Simulation summary

cubic mercury telluride [F-43m, #216]
functional: PET-OMAD-S (machine-learned potential)
mean atomic volume: 34.7 A^3/atom
measured: volume = 33.70 Å³/atom (diffraction)

ordered Hf0.5Zr0.5Se2, neutral point defect Hf_Zr in a sheet, 24-atom supercell
functional: HSE03
calculated width of the largest electronic gap close to E_F: 1.171 eV
calculated energy separation between the highest filled and lowest empty states: 1.171 eV

Ga2InSb3 [Cm, #8]
functional: r2SCAN
separation of the closest pair of atoms: 2.657 Å

WNbSe4 [P-3m1, #164], point defect Bi_Nb, Bi doping level: 25%
functional: GFN1-xTB (tight binding)
remark: doubtful: it relaxed to a cell whose proportions differ from the given one's by over 8%
electronic density of states near the Fermi level (within about 0.4 eV): 0.538 states/eV per atom